DFT results

| Formula | Space group | Functional | Volume [Å³/atom] | observed |
|---|---|---|---|---|
| ZrBe2C2 | P-3m1, trigonal | r²SCAN+rVV10 | 9.4 | - |
| W2Si2CN4 | P6_3/mmc, hexagonal | DFT (PBE) | 11.2 | - |
| CsPbO(CO3) | P1, triclinic | r2SCAN meta-GGA | 17.7 | - |
| wurtzite FeN | - | DFT (PBE) | 9.5 | FeN (F-43m): volume = 9.99 Å³/atom (diffraction) |